DFT results

calcite CaCO3 [R-3c], on the r2SCAN structure by AFQMC (remark: in a supercell of 10 atoms, carried to the infinite crystal by the RPA) => average volume per atom 12 Å³/atom [measured: volume 12.27 Å³/atom (diffraction)]
aluminate sodalite Ca4Al6WO16 [No. 217] by B3LYP => isotropic shear modulus 38.2 GPa, Young's modulus of a randomly oriented polycrystal 99.9 GPa, polycrystalline Poisson's ratio ν 0.309, C11 115 GPa, C12 72.9 GPa, C13 72.9 GPa
beta-Ge3N4 [No. 176] by BLYP => E_f 0.1 eV per atom [measured: Ge3N4 (phase not stated): formation enthalpy -65.3 kJ/mol (298 K)]
LiCa3OsO6 [No. 167] by vdW-DF-cx => sound velocity, longitudinal 6.07 km/s, transverse acoustic velocity 3.43 km/s, θ_Debye 497 K
BaCu2GeS4 [No. 152] by PBE+D3 => average volume per atom 21 Å³/atom [measured: BaCu2GeS4 (P31): volume 21.65 Å³/atom (diffraction)]
celestine (SrSO4) [No. 62], on the r2SCAN+D4 structure by DFT (r2SCAN) (remark: of the electrons alone, at long wavelengths) => refractive index 1.64, birefringence 0.0118 [measured: refractive index 1.62 (celestite, at 589 nm), size of the birefringence 0.009 (celestine, at 589 nm, gamma minus alpha)]
bixbyite Sc2O3 by HSEsol => computed smallest direct gap 5.69 eV [measured: optical gap 5.65 eV (polycrystal, Tauc analysis of the UV absorption edge)]
diopside (CaMgSi2O6) [No. 15] by RPBE, Reuss's bound, as under hydrostatic pressure => compression modulus 80 GPa [measured: bulk modulus 113 GPa (clinopyroxene, 298 K, adiabatic)]
paraelectric SbSI by HSE06+D3, Reuss's bound, as under hydrostatic pressure => compression modulus 24 GPa
Fe3Si [No. 225] by rev-vdW-DF2 => C33 304 GPa, C44 149 GPa, C66 149 GPa [measured: C44 135 GPa (single crystal, 293 K, ultrasonic)]
orthorhombic perovskite SmScO3 by BEEF-vdW (remark: 4f levels left out) => computed smallest direct gap 4.41 eV [measured: SmScO3 (Pnma): optical gap 5.55 eV (from extrapolating the direct absorption edge, at an unstated temperature, by spectroscopic ellipsometry, on a film)]
orthorhombic I [Cmce], on the r2SCAN+rVV10 structure by r²SCAN0 => computed E_gap 2.4 eV [measured: band gap 1.3 eV]
Cr2GaC [No. 194] by HSEsol => spin moment per Cr atom 2.15 μ_B
α-BeCl2 by rVV10 => average volume per atom 22 Å³/atom [measured: volume 22.58 Å³/atom (diffraction)]
α-Cr2O3 by DFT (LDA) => isotropic shear modulus 87.1 GPa, Young's modulus of a randomly oriented polycrystal 232 GPa, polycrystalline Poisson's ratio ν 0.330, C11 281 GPa, C12 153 GPa, C13 217 GPa [measured: shear modulus 123.2 GPa (α-Al2O3 type (trigonal), single crystal, 293 K, Hill average, ultrasonic pulse), Young's modulus 276 GPa (probably elevated), Poisson's ratio 0.266 (isotropic average of measured elastic constants), C11 374 GPa (eskolaite, 298 K), C12 148 GPa (eskolaite, 298 K), C13 175 GPa (single crystal)]
LiNb3O8 [No. 14] by r²SCAN+D4 => static dielectric constant κ 34 [measured: static permittivity 34]
fluorite-type SrCl2 [No. 225] by RPBE => E_f -2.4 eV per atom [measured: formation enthalpy -826.8 kJ/mol]
cubic EuF2 by DFT (PBEsol) => C33 121 GPa, C44 30.0 GPa, C66 30.0 GPa [measured: C44 31.7 GPa (fluorite, single crystal, 77 K, ultrasonic)]
rutile FeF2 [No. 136] by r²SCAN+U => isotropic shear modulus 34.3 GPa, Young's modulus of a randomly oriented polycrystal 93.0 GPa, polycrystalline Poisson's ratio ν 0.356, C11 124 GPa, C12 97.0 GPa, C13 91.0 GPa [measured: C11 126.5 GPa (1.5 K), C12 98.7 GPa (at 1.5 K), C13 88.81 GPa (298 K)]
TiN by r²SCAN+D4 => unit-cell parameter a 4.220 Å [measured: a = 4.246 Å (cubic, 298 K)]
Rh2Si [Pnma] by LAK => E_f -0.7 eV per atom
InI [No. 63] by DFT (PBEsol) => E_f -0.4 eV per atom [measured: formation enthalpy -116.3 kJ/mol (298 K)]
LuFe2O4 [No. 166] by DFT (PBE) => spin moment per Fe atom 3.36 μ_B
spinel Co3S4 by DFT (r2SCAN) => E_f -0.5 eV per atom [measured: formation enthalpy -358.99 kJ/mol (298 K)]